Simulation summary

Compound & Space group & System & Theory & Remark & Result & observed \\
\hline
Pb4Zr3TiO12 & I4mm & - & r²SCAN & - & ΔH_f -2.65 eV per atom & - \\
Gd3GaO6 (gadolinium gallium oxide) & Cmc2_1, #36 & - & an estimate of Ce³⁺'s light (r2SCAN+U ΔSCF and a learned potential's force constants) & - & estimated Stokes shift of the Ce³⁺ emission 0.46 eV; est. emission FWHM per band (Ce³⁺ doublet, 300 K) 284 meV & - \\
Ca5Al9 & R-3m & - & r²SCAN & - & total magnetic moment per atom 0.00 Bohr magnetons per atom & - \\
Nb3Mo7 intermetallic & C2/m, #12 & (001) face & r2SCAN+rVV10 & - & electron work function 3.98 eV & - \\
scheelite hafnium germanate & - & compare: mixture & GGA-PBEsol & - & V_0 (PBEsol) 10.29 Å³/atom; PBEsol formation energy -2.665 eV per atom & volume = 10.34 Å³/atom (diffraction) \\
LiPrTiO4 (lithium praseodymium titanium oxide) & P4/nmm, #129 & - & HSE & 4f levels left out & calculated E_g^dir 4.16 eV; calculated band gap including spin-orbit coupling 4.06 eV & - \\
Ti2TaMo2 intermetallic & I4/mmm, #139 & (001) face, slab: large & r²SCAN & - & r²SCAN ΔE_ads(N) -3.06 eV; r²SCAN ΔE_ads(O) -2.87 eV; nitrogen adsorption energy minus oxygen adsorption energy with the r2SCAN meta-GGA functional -0.191 eV & - \\
PbZn26O27 (lead zinc oxide) & F-43m, #216 & - & HSE & - & total magnetic moment per atom 0.00 Bohr magnetons per atom & - \\
Li2SnI6 (lithium tin iodide) & P-31c, #163 & - & r2SCAN+rVV10 & with most of the surface rearranged & surface energy weighted by Wulff facet area fractions 0.17 J/m²; percentage area of the main crystallographic form in the equilibrium habit 51 %; degree of flatness of the equilibrium particle shape 1; degree of elongation of the equilibrium particle shape 1.004; sphericity of the Wulff shape 0.92; formation energy of a 5-nanometer particle -0.733 eV per atom & - \\
orthorhombic MnNiSi & - & - & r²SCAN & - & K_0 156 GPa & - \\
B20 ruthenium monosilicide & - & - & r²SCAN & - & K_0 222 GPa & - \\
Mo3B (molybdenum boride) & Cmcm, #63 & (010) face & RPBE & - & RPBE ΔE_ads(*H) -0.953 eV; E_ads of CO (RPBE) -1.98 eV; ΔE_H* − ΔE_CO* from RPBE 1.02 eV & - \\
cubic nickel diphosphide & Pa-3, #205 & He_{i} & r²SCAN & - & binding energy (BE) of one additional He atom -3.25 eV; volume change on inserting one He atom 6.8 Å^3; He-induced change in net cell magnetic moment (one atom added) 0.00 Bohr magnetons & - \\
Cu2CdGeTeS3 & Cm, #8 & Vac_{Te} (q = 0), tellurium-rich environment & r²SCAN & - & defect formation enthalpy ΔH_f 1.50 eV & - \\
YInSe3 (yttrium indium selenide) & Cmc2_1, #36 & - & rev-vdW-DF2 & - & ρ 4.99 g cm⁻³; energy above the convex hull of competing phases 35 meV/atom & - \\
Hf2Al4C5 (hafnium aluminum carbide) & R-3m, #166 & Si_{i} & r²SCAN & - & binding energy (BE) of one additional Si atom -0.97 eV; volume change on inserting one Si atom 6.8 Å^3; Si-induced change in net cell magnetic moment (one atom added) 0.00 Bohr magnetons & - \\
ZnPbBiAs (zinc lead bismuth arsenide) & R3m, #160 & (01-12) face & RPBE & - & surface energy σ 0.11 J/m² & - \\
Ac3Ag3Bi4 intermetallic & I-43d, #220 & - & r²SCAN & - & mean atomic volume 30.2 Å³/atom & - \\
LaSF & P4/nmm & - & r²SCAN & - & degree of elongation of the equilibrium particle shape 1; degree of flatness of the equilibrium particle shape 1.192; percentage area of the main crystallographic form in the equilibrium habit 41 %; surface energy weighted by Wulff facet area fractions 0.72 J/m²; formation energy of a 5-nanometer particle -3.348 eV per atom; sphericity of the Wulff shape 0.93 & - \\
ordered Ga0.875Al0.125Sb(311) & F-43m, #216 & - & r²SCAN & - & surface energy σ 0.64 J/m² & - \\
Hf5ZrN6 (hafnium zirconium nitride) & C2/m, #12 & dilute Sr solute & r²SCAN & - & solution energy of Sr 0.07 eV; E_sol(Sr) at the solubility limit 0.98 eV; Sr-induced volume change per dopant atom 7.7 Å^3 & - \\
KLiO (potassium lithium oxide) & I4/mmm, #139 & - & HSE & - & calculated band gap 2.86 eV & - \\
Tl24CdZn7Cl40 (thallium cadmium zinc chloride) & I-4m2, #119 & - & HSEsol & - & total magnetic moment per atom 0.00 Bohr magnetons per atom & - \\
LiTa3O8 & P21/c & - & r²SCAN & - & ρ 8.20 g cm⁻³; energy above the convex hull of competing phases -11 meV/atom; E_coh 7.06 eV per atom & - \\
Nb10C7 (niobium carbide) & C2/m, #12 & B_{i} & r²SCAN & - & binding energy (BE) of one additional B atom 1.52 eV; volume change on inserting one B atom 2.6 Å^3; B-induced change in net cell magnetic moment (one atom added) 0.00 Bohr magnetons & - \\
HgCdSe2 & P-4m2 & - & HSE & - & calculated band gap 0.64 eV & - \\
BiSc7Al24N32 (bismuth scandium aluminum nitride) & Cm, #8 & spin polarisation off & r2SCANh & - & ΔH_f -1.47 eV per atom & - \\
HfVIr & Cmcm & (112) surface & r²SCAN & - & surface energy σ 2.73 J/m² & - \\
MgCuAs (magnesium copper arsenide) & Pnma, #62 & (410) face & GGA-PBEsol & - & surface energy σ 0.69 J/m² & - \\
Ag2CuCoO4 (silver copper cobalt oxide) & P2/m, #10 & - & r2SCAN+U & - & total magnetic moment per atom 0.00 Bohr magnetons per atom & - \\
pyrochlore Y2Ge2O7 & Fd-3m & - & G₀W₀@r2SCAN (with r2SCAN's spin-orbit coupling added) & - & calculated min. direct gap (G0W0, incl. SOC) 5.99 eV; calculated E_g,dir − E_g (G0W0+SOC) 0.15 eV & - \\
La2Sc2O (lanthanum scandium oxide) & P4/mmm, #123 & - & r2SCAN+rVV10 & - & shear modulus of elasticity 47 GPa; modulus of elasticity in tension 113 GPa & - \\